When hexagonal CeCuPb (P63/mmc, #194) is calculated with PBEsol, the theoretical bandgap energy is 0.0 eV. When As4Al2NSb5 (Pm) is calculated with PBEsol, the theoretical bandgap energy is 0.0 eV. When InSbTe2 (P4/mmm) is calculated with HSE06, the volume per atom is 30 Å^3/atom. When tetragonal Ta2In (I4/mmm, #139) is calculated with AM05, the volume per atom is 19 Å^3/atom. When In3P2As (I4/mmm) is calculated with PBEsol, the ΔHf is 0.0 eV/atom. We ran MACE-MPA-0 (machine-learned potential) on monoclinic HfNbCoGe2 (C2/m, #12) (under biaxial strain of +2% in the (001) plane, other dimensions fixed) and found that its strain energy per atom is 14.61 meV per atom and its mean in-plane stress σ∥ (positive = tensile) is 6.883 GPa. When C15H7Cl2N4O2 (P21/c) (at 2 GPa) is calculated with HSE12s, the theoretical Eg (direct) is 0.483 eV and the hole eff. mass (directional harmonic avg.) is 0.803 m0. When triclinic Ru2As2TeSe (P-1, #2) is calculated with r2SCAN, the theoretical Eg (direct) is 1.116 eV. We ran HSE06 on Ti3Se4 (C2/m) (+1.5% uniaxial strain along [001]) and found that its theoretical bandgap energy is 0.0 eV. In the lab, unstrained Ti3Se4 (C2/m) shows a band gap of 0 eV (metallic, no gap). We ran HSE06 on monoclinic Co2Pd2Ni3 (Cm, #8) (applied [010]–[100] shear of +4.5%) and found that its theoretical bandgap energy is 0.0 eV. We ran TM on tetragonal Co5PtCu (I4mm, #107) and found that its magnetic moment per atom is 1.3 μB per atom. We ran HSE06 on orthorhombic Fe4CoNi2 (Fmm2, #42) (under biaxial strain of +3% in the (001) plane, other dimensions fixed) and found that its theoretical bandgap energy is 0.0 eV.